Calculated properties

PBEsol+D3 run on spinel HgAl₂S₄ finished: hole effective mass (harmonic mean over directions) = 0.287 m0
PBEsol run on zinc blende aluminum antimonide finished: vL (polycrystal) = 4.683 km s⁻¹, transverse sound velocity vt of the polycrystalline aggregate = 2.615 km s⁻¹, Debye temperature from elastic wave velocities = 281.0 K; vs measured: longitudinal speed of sound 4.85 km/s (298 K), transverse speed of sound 2.84 km/s, Debye temperature 292 K (referred to 0 K)
PBE+D4 run on rhombohedral sodium indate (R3̄m), uniaxially strained by -1.5% along [0001] finished: average volume per atom = 12.5 Å3/atom
PBEsol run on hexagonal YGa₂ (P6/mmm) finished: average volume per atom = 20.2 Å3/atom; vs measured: volume 21.05 Å³/atom (diffraction)